{"formula": "MgCdZn2O4", "sg": "Pm", "case": "-1% uniaxial strain along [001]", "xc": "PBE+D3", "hole effective mass mh* harmonically averaged over directions [m_0]": 0.558}
{"formula": "Bi3K5Sr2", "sg": "I4/mmm, no. 139", "xc": "DFT (r2SCAN)", "ΔHf [eV atom⁻¹]": -0.71}
{"formula": "Al6C10Hf3Zr3", "sg": "P3m1, no. 156", "xc": "DFT (r2SCAN)", "density of states N(E) averaged over approximately EF ± 0.4 eV [states/eV per atom]": 0.082}
{"formula": "N3TaWZr", "sg": "P3m1, no. 156", "case": "at 20 gigapascals", "xc": "LAK", "density of states N(E) averaged over approximately EF ± 0.2 eV [states/eV per atom]": 0.393}
{"formula": "Mg7Se6Te2Zn", "sg": "Amm2, no. 38", "xc": "DFT (LDA)", "electron effective mass [m_0]": 0.17}
{"formula": "GeLu2MnTe5", "sg": "P3m1, no. 156", "case": "at the lattice parameters of Sc2MnGeTe5", "xc": "DFT (LDA)", "max. atomic spin moment ms [μB]": 3.962}
{"formula": "Na3PS2Se2", "sg": "Cc, no. 9", "case": "ordered, space group P1", "xc": "DFT-PBEsol", "remark": "doubtful: the cells may differ in a second way, such as a distortion that only some of them made, so their differences needn't come from the stated change", "unit-cell edge length a [angstrom]": 10.11, "b-axis lattice constant [angstrom]": 9.965, "cell length c [angstrom]": 7.104, "lattice parameter β (conventional cell) [°]": 92.81}
{"formula": "MnPd2Ge", "sg": "Fm-3m", "case": "on the lattice of MnCo2Ge", "xc": "DFT (r2SCAN)", "remark": "without LO-TO splitting", "ω_max(Γ) [cm-1]": 328}
{"formula": "Sn3N4", "sg": "I-43d", "xc": "DFT-PBEsol", "remark": "doubtful", "ΔHf [eV atom⁻¹]": 0.23}
{"formula": "Mo2N3V", "sg": "P-6m2, no. 187", "xc": "DFT-PBEsol", "unit-cell edge length a [angstrom]": 2.795, "cell length c [angstrom]": 16.54, "ρ [g/cc]": 8.454, "mean nearest-neighbour distance [angstrom]": 2.108}
{"formula": "CrHfN3Ti", "sg": "I4mm, no. 107", "xc": "SCAN", "density of states N(E) averaged over approximately EF ± 0.2 eV [states/eV per atom]": 0.320, "spin polarisation near the Fermi level [%]": -24.22, "max. atomic spin moment ms [μB]": 2.429}
{"formula": "Al2BiLaO6", "sg": "P4/mmm, no. 123", "xc": "DFT-PBEsol", "electron effective mass [m_0]": 0.41}
{"formula": "Cu2S4SnZn", "sg": "I-42m, no. 121", "experiment": "density 4.567 g/cm³ (kesterite, powder, X-ray density, X-ray diffraction), a = 5.433, c = 10.837 Å (powder X-ray diffraction)", "xc": "DFT-PBE", "ρ [g/cc]": 4.461, "mean nearest-neighbour distance [angstrom]": 2.343, "unit-cell edge length a [angstrom]": 5.464, "cell length c [angstrom]": 10.96, "Zn-site bond length averaged over the 4 nearest neighbours [angstrom]": 2.376}
{"formula": "Al2PAs", "sg": "R3m", "xc": "DFT-PBE", "vt (polycrystal) [km/s]": 3.801, "elastic-constant Debye temperature TD [K]": 447.7}
{"formula": "Ti5SiC6", "sg": "P31m", "xc": "DFT (r2SCAN)", "ρ [g/cc]": 4.012, "mean nearest-neighbour distance [angstrom]": 2.004, "unit-cell edge length a [angstrom]": 6.129, "cell length c [angstrom]": 4.320, "Ti-site bond length averaged over the 4 nearest neighbours [angstrom]": 2.081}
{"formula": "IrNiSi2", "sg": "Pmm2", "xc": "PET-OMat-S (machine-learned potential)", "ΔHf [eV atom⁻¹]": -0.49}